Computed values

Ni3WP2 (space group P2_1/m)
functional: DFT-PBE
E_f: -0.4 eV atom⁻¹

half-Heusler MnNiSb (space group F-43m)
functional: DFT-PBE
average volume per atom: 17 A^3/atom
lab value: volume 17.23 Å³/atom (diffraction)

Ga2Np (space group P6_3/mmc)
functional: DFT (r2SCAN)
E_f: -0.5 eV atom⁻¹

MoCu3O6 (space group P1)
functional: a learned potential, which relaxed it where DFT didn't
equilibrium volume predicted by a machine-learned interatomic potential: 12.57 A^3/atom
formation energy of the structure optimised solely with a machine-learnt potential: -1.113 eV atom⁻¹
energy relative to competing phases after MLIP-only relaxation: 151 meV atom⁻¹